Computed values

formula, space group, case, expt., functional, remark, result
Ba2CuGeSi2, "Fmmm, orthorhombic", "neutral Cu-on-Si antisite defect (Cu_{Si}), periodic cell with 24 atoms", -, PBEsol, -, D(E) averaged from about 0.4 eV below to about 0.4 eV above EF 0.502 states/eV per atom
KInBr3, "P-3, trigonal", "Sr substitutional on K (Sr_{K}) (9-fold site), 1 of 8 replaced", -, LDA, doubtful: it includes the strain energy of another functional's geometry, substitution energy E_sub -0.91 eV
TiSn3S2Se6, "P3m1, trigonal", "Sc substitutional on Ti (Sc_{Ti}), 1 of 4 replaced", -, r2SCAN+D3(BJ), -, lattice parameter a 3.739 Å; lattice parameter c 24.25 Å; mean distance between the dopant and its 6 nearest neighbours 2.679 Å; atomic volume change ΔΩ/Ω0 0.175 %
Ti3CrN4, "Pmmm, orthorhombic", -, -, HSE06, -, highest spin moment of any atom 2.354 μB
Sr2LaMn2O7, "I4mm, tetragonal", "neutral La monovacancy (V_{La}), pure-element reservoirs, 48-atom supercell", -, r²SCAN, doubtful: two programs disagree under PBEsol, formation energy E_f 8.30 eV
YTl2InBr6, "R3, rhombohedral", "Pb substitutional on In (Pb_{In}), 1 of 4 replaced", -, HSE06, doubtful, calculated max. energy gap near EF 1.496 eV
Ba2Nb5O9, P4/mmm, -, -, MS-PBEl, -, D(E) averaged from about 0.4 eV below to about 0.4 eV above EF 0.175 states/eV per atom
(010) OsSbTe surface, "P21/c, monoclinic", d_slab = 9.8 Å, -, LDA, doubtful: it includes the strain energy of another functional's geometry, surface energy γ 1.33 J m⁻²
Ti2VSi2Ge, "Cmmm, orthorhombic", "neutral vanadium-on-Ge antisite defect, pure-element reservoirs, 36-atom supercell", -, TM, doubtful: it includes the strain energy of another functional's geometry, formation energy E_f 0.87 eV
Sr3HfFeRuO9, P3m1, -, -, SCAN+rVV10, -, net magnetic moment μ 0.51 Bohr magnetons per atom
AuCu2InSn4, P-3m1, "Pd substituting for Cu, 1 in 8", -, r²SCAN, -, D(E) averaged from about 0.4 eV below to about 0.4 eV above EF 0.404 states/eV per atom
FeB4, Pnnm, -, -, LDA, -, D(E) averaged from about 0.4 eV below to about 0.4 eV above EF 0.364 states/eV per atom
Mg5STeSe3, "Cm, monoclinic", -, -, PET-MAD-S 1.6 (machine-learned potential), -, V/N 26.9 Å3/atom
Pb3SSe2, "P-1, triclinic", "As substitutional on Se (As_{Se}) (site 1 of 2), 1 of 8 replaced", -, PBEsol, -, calculated energy gap between occupied and unoccupied states 0.000 eV
Ir2Ni, Pnma, "(001) surface, 3.9 Å film", -, r2SCAN+SOC, -, surface energy γ 2.40 J m⁻²
(110) Pt5Ni4Cu surface, "P4/mmm, tetragonal", d_slab = 3.8 Å, -, r²SCAN, -, net magnetic moment μ 0.61 Bohr magnetons per atom
Rh3Ni, "I4/mmm, tetragonal", -, -, PET-OMat-S (machine-learned potential), without LO-TO splitting, highest optical phonon frequency at Γ 233 cm⁻¹
CuAgIn2Sb2S8, "Imm2, orthorhombic", -, -, r2SCAN+D3(BJ), -, V/N 21.9 Å3/atom
Hf2CSe, P63/mmc, "(11-20) surface, 5.1 Å film", -, rev-vdW-DF2, -, electron work function 4.08 eV
RhPtGe, "F-43m, cubic", "Pd substitutional on Rh (Pd_{Rh}), 1 of 8 replaced", -, r²SCAN, -, lattice parameter a 5.761 Å; mean distance between the dopant and its 4 nearest neighbours 2.531 Å; atomic volume change ΔΩ/Ω0 0.408 %
HfV2WO10, "P4, tetragonal", -, -, M06, -, calculated max. energy gap near EF 3.175 eV; calculated energy gap between occupied and unoccupied states 3.175 eV
AgNiO2, "C2/c, monoclinic", -, "AgNiO2 (2H hexagonal, charge-ordered sqrt3 x sqrt3 cell, P6322): ordered moment = 1.522 μB (for Ni, 4 K, neutron powder diffraction)", PBEsol, -, D(E) averaged from about 0.2 eV below to about 0.2 eV above EF 0.366 states/eV per atom; near-EF spin polarization 38.95 %; highest spin moment of any atom 0.632 μB
NiSbTe, P213, "(001) surface, 9.4 Å film", -, HSE06, -, electron work function 4.57 eV
CuAl2AsSe2, "F222, orthorhombic", -, -, r²SCAN, -, Debye characteristic temperature from elastic data 333.2 K; elastic tensor component C11 131.8 GPa; elastic tensor component C12 33.21 GPa; elastic tensor component C13 57.30 GPa; elastic tensor component C33 101.0 GPa; elastic tensor component C44 43.74 GPa